Computed values

1. PtNiSn2 [Pnnm]: SevenNet-l3i5 (machine-learned potential) volume 19.3 Å³/atom
2. ZrTiO4 [Pmc21], neutral O vacancy (next to 2 Ti and 1 Zr), 24-atom cell: DFT (PBEsol) average nearest-neighbor outward relaxation at the defect site 0.035 Å, maximum change in position of a host atom 0.210 Å
3. 4H-gallium selenide: HSE06@PBE calculated energy gap 1.69 eV [measured: GaSe (P63mc): band gap 3.0 eV (film, 2 layers, 77 K, scanning tunnelling spectroscopy)]
4. CdMgO<sub>8</sub>Zn<sub>6</sub> [No. 8], F<sub>O</sub> (site 2 of 6), substitution level 1/16: DFT (PBEsol) length of lattice vector a 10.61 Å, length of lattice vector b 6.594 Å, cell parameter along the c axis 7.791 Å, average bond length at the dopant site (4 nearest neighbors) 2.219 Å, relative change in mean atomic volume 2.058 %